First-principles data

Task: estimate the HSE result for trigonal NiZrTeO6 in P-31c.
Answer: calculated band gap 4.31 eV

Q: What does HSE give for orthorhombic mercury zinc selenide (HgZnSe2) in Pmn2_1?
A: The calculated band gap is 0.87 eV.

Task: estimate the HSE result for CeCuSn in P63mc.
Answer: calculated band gap 0.00 eV

Q: What does HSE give for triclinic C10H24Ga2I6P2 in P-1?
A: The calculated band gap is 4.27 eV.

Task: estimate the r²SCAN result for CaNiGe3 in I4mm.
Answer: calculated band gap 0.00 eV

Task: estimate the HSE result for monoclinic indium aluminum nitride (InAl7N8) in Cm.
Answer: calculated band gap 4.53 eV

Q: What does HSE give for monoclinic C14H18Cl2N2 in C2?
A: The calculated band gap is 4.81 eV.

Experimentally, GaAl3O6 (alloy, R-3c) has a band gap of 7.88 eV (film, XPS energy-loss onset).
Q: What does GW (G0W0 from r²SCAN) give for GaAl3O6 in R-3?
A: The calculated band gap is 8.19 eV.

Q: What does HSE give for triclinic zinc orthoborate in P-1?
A: The calculated band gap is 4.85 eV.

Q: What does r²SCAN give for cubic intermetallic Mo6AlSn in Pm-3?
A: The calculated band gap is 0.00 eV.

Q: What does r²SCAN give for monoclinic barium actinium iridium oxide (Ba4AcIr3O12) in C2/m?
A: The calculated band gap is 0.17 eV.

Task: estimate the r²SCAN result for orthorhombic tungsten manganese boride (WMnB) in Pmma.
Answer: calculated band gap 0.00 eV

Q: What does HSE give for orthorhombic sodium nickel bromide (Na2NiBr4) in Cmmm?
A: The calculated band gap is 3.69 eV.

Task: estimate the HSE result for tetragonal silver yttrium molybdate in I-4m2.
Answer: calculated band gap 3.27 eV

Task: estimate the HSE result for rhombohedral Zn2InSbO6 in R3.
Answer: calculated band gap 3.09 eV

Q: What does HSE give for monoclinic rubidium magnesium indium phosphide (RbMgInP2) in C2/m?
A: The calculated band gap is 1.78 eV.